{"formula": "PBr3", "sg": "P63", "xc": "rev-vdW-DF2", "CBM effective mass [m₀]": 1.04}
{"formula": "InB₂N₃", "sg": "Cmcm", "xc": "DFT-LDA", "CBM effective mass [m₀]": 0.43}
{"formula": "germanium monoselenide", "case": "two-dimensional structure, -0.8% uniaxial strain in its plane, at right angles to a shortest lattice vector", "xc": "LAK", "CBM effective mass [m₀]": 0.33}
{"formula": "BaPbN2C2S2Cl2", "sg": "Pm", "xc": "WC", "CBM effective mass [m₀]": 0.81}
{"formula": "BAlN₂", "sg": "P4̄m2", "case": "-1.5% biaxial strain in the (001) plane, other dimensions held", "xc": "PBE+D3(BJ)", "CBM effective mass [m₀]": 0.42}
{"formula": "SnGe₂SiO₈", "sg": "P3", "case": "at 10 GPa", "xc": "DFT (PBE)", "CBM effective mass [m₀]": 0.50}
{"formula": "Ge₂SSe₃", "sg": "C2", "case": "-1.2% biaxial strain in the (001) plane", "xc": "r2SCAN meta-GGA", "CBM effective mass [m₀]": 0.76}
{"formula": "Al₅InGa₂P₂As₆", "sg": "Pm", "xc": "DFT (PBEsol)", "remark": "doubtful", "CBM effective mass [m₀]": 0.34}
{"formula": "hafnium zirconate", "sg": "Pmmn", "xc": "r2SCAN meta-GGA", "CBM effective mass [m₀]": 1.00}
{"formula": "WMo₃S₈", "sg": "Imm2", "xc": "r2SCAN+rVV10", "remark": "doubtful", "CBM effective mass [m₀]": 0.60}
{"formula": "half-Heusler LiMgP", "sg": "F-43m", "xc": "DFT (PBEsol)", "CBM effective mass [m₀]": 0.31}
{"formula": "SnSi₅Ge₆", "sg": "Cm", "case": "+1% uniaxial strain along [010]", "xc": "DFT (PBEsol)", "remark": "doubtful: the gap is so narrow that the bands may be inverted", "CBM effective mass [m₀]": 0.28}
{"formula": "lead hafnium oxide", "sg": "I4/m", "xc": "DFT (PBE)", "CBM effective mass [m₀]": 0.41}
{"formula": "Ga₅AlAs₆", "sg": "Cm", "xc": "DFT (PBE)", "CBM effective mass [m₀]": 0.03}
{"formula": "Zr₃Si₃N₈", "sg": "P6̄", "xc": "DFT (PBE)", "CBM effective mass [m₀]": 0.47}
{"formula": "InAlO₃", "sg": "R3c", "xc": "r2SCAN meta-GGA", "CBM effective mass [m₀]": 0.31}
{"formula": "Zr₂TiGeO₈", "sg": "Cm", "case": "at 10 GPa", "xc": "LAK", "CBM effective mass [m₀]": 2.29}
{"formula": "Rb₅AgTe₃", "sg": "P6̄2m", "case": "at 2 GPa", "xc": "r2SCAN meta-GGA", "CBM effective mass [m₀]": 0.27}
{"formula": "Ge2SiN4", "sg": "Cc", "case": "-4.5% biaxial strain in the (010) plane", "xc": "DFT (PBE)", "CBM effective mass [m₀]": 0.34}
{"formula": "W4SSe7", "sg": "Pm", "case": "+1% biaxial strain in the (001) plane", "xc": "PBE+D3(BJ)", "remark": "doubtful", "CBM effective mass [m₀]": 0.49}
{"formula": "Mg₂InGaO₅", "sg": "P6₃/mmc", "xc": "DFT (PBE)", "CBM effective mass [m₀]": 0.26}
{"formula": "SnPbSi₂O₈", "sg": "Pm", "case": "on the lattice of SnGeSi2O8", "xc": "vdW-DF-cx", "CBM effective mass [m₀]": 0.40}
{"formula": "orthorhombic magnesium silicon nitride", "sg": "Pna2₁", "xc": "DFT (PBE)", "CBM effective mass [m₀]": 0.36}
{"formula": "zirconium titanate", "sg": "Cmmm", "xc": "DFT (PBEsol)", "remark": "doubtful", "CBM effective mass [m₀]": 0.91}
{"formula": "Ba₂ZrTiO₆", "sg": "P4/mmm", "case": "+3% uniaxial strain along [110]", "xc": "revTPSS", "remark": "doubtful", "CBM effective mass [m₀]": 0.70}
{"formula": "Rb2BaMgP2O8", "sg": "P-3m1", "xc": "DFT (PBEsol)", "CBM effective mass [m₀]": 0.42}
{"formula": "H2SnMoO6", "sg": "R-3", "xc": "DFT (PBE)", "CBM effective mass [m₀]": 1.01}
{"formula": "CaCd₂As₂", "sg": "P3̄m1", "case": "-1.5% biaxial strain in the (0001) plane", "xc": "r2SCAN meta-GGA", "CBM effective mass [m₀]": 0.08}
{"formula": "KYCd₂Cl₈", "sg": "Cm", "xc": "DFT (PBEsol)", "CBM effective mass [m₀]": 0.52}
{"formula": "strontium titanium oxide", "sg": "Imma", "xc": "rSCAN", "CBM effective mass [m₀]": 0.62, "experiment": "SrTiO3 (Pm-3m): electron mass 1.5 mₑ (a cyclotron mass, at a low temperature, by quantum oscillations, on electron-doped single crystals)"}
{"formula": "GeSi2N4", "sg": "Pm", "case": "-1.2% biaxial strain in the (001) plane", "xc": "DFT (PBEsol)", "CBM effective mass [m₀]": 0.43}
{"formula": "LiNbO3-type zinc metagermanate", "sg": "R3c", "xc": "GLLB-SC", "CBM effective mass [m₀]": 0.25}